{"compound": "KNaTe", "space_group": "Pnma, #62", "system": "(001) slab, film 4.7 angstroms in thickness", "method": "HSE06@PBE", "electron affinity χ [eV]": 1.19}
{"compound": "β-Ga2O3", "space_group": "C2/m", "system": "(100) surface, 6.1 Å film", "method": "GGA-PBEsol", "electron affinity χ [eV]": 5.19, "lab value": "electron affinity 4 eV (single crystal, (100) face, photoemission spectroscopy)"}
{"compound": "ordered InTe₀.₅Se₀.₅", "space_group": "R3m, #160", "system": "2D slab, 1L", "method": "LDA", "remark": "doubtful", "electron affinity χ [eV]": 4.81}
{"compound": "rock-salt ScN", "space_group": "Fm-3m", "system": "(001) surface, 6.8 Å film", "method": "GGA-PBEsol", "electron affinity χ [eV]": 3.23}
{"compound": "t-ZrO₂", "system": "(100) slab, film 9.0 angstroms in thickness", "method": "rSCAN", "electron affinity χ [eV]": 1.90, "lab value": "ZrO2 (phase not stated): electron affinity 2.5 eV"}
{"compound": "Na₂LiN₃O₆", "space_group": "Imm2, #44", "system": "(010) slab, film 5.1 angstroms in thickness", "method": "r2SCAN+rVV10", "electron affinity χ [eV]": 2.53}
{"compound": "ordered Hf₀.₅Zr₀.₅S₃", "space_group": "Pm, #6", "system": "2D slab, 2 monolayers", "method": "PBE0@PBE", "remark": "doubtful", "electron affinity χ [eV]": 4.24}
{"compound": "In₂GaAs₃", "space_group": "I4̄m2, #119", "system": "(100) slab, film 6.3 angstroms in thickness", "method": "HSE03", "electron affinity χ [eV]": 4.49}
{"compound": "stishovite (SiO₂)", "system": "(100) slab, film 10.6 angstroms in thickness", "method": "r²SCAN", "electron affinity χ [eV]": 3.38, "lab value": "SiO2 (amorphous): electron affinity 0.9 eV (298 K)"}
{"compound": "KCaCO₃F", "space_group": "P6̄m2, #187", "system": "(112̄0) slab, film 5.2 angstroms in thickness", "method": "LDA", "electron affinity χ [eV]": 1.53}
{"compound": "InTe", "space_group": "R3m, #160", "system": "2D slab, 3 monolayers", "method": "PBE+D3(BJ)", "remark": "doubtful", "electron affinity χ [eV]": 4.09}
{"compound": "Zn5S3Se2", "space_group": "R3m", "system": "(11-20) surface, 7.7 Å film", "method": "LDA", "electron affinity χ [eV]": 3.45}
{"compound": "Tl6TeO6", "space_group": "R-3", "system": "(0001) surface, 7.5 Å film", "method": "r²SCAN", "electron affinity χ [eV]": 3.65}
{"compound": "Al₃Sb₂P", "space_group": "Cmc2₁, #36", "system": "(110) slab, film 12.5 angstroms in thickness", "method": "HSE06", "electron affinity χ [eV]": 3.70}
{"compound": "rock-salt KCl", "space_group": "Fm-3m", "system": "(110) surface, 13.5 Å film", "method": "SCAN", "electron affinity χ [eV]": 1.06, "lab value": "KCl (Fm-3m): electron affinity 0.4 eV"}
{"compound": "CaPbS2", "space_group": "R-3m", "system": "(11-20) surface, 4.1 Å film", "method": "LDA", "electron affinity χ [eV]": 2.70}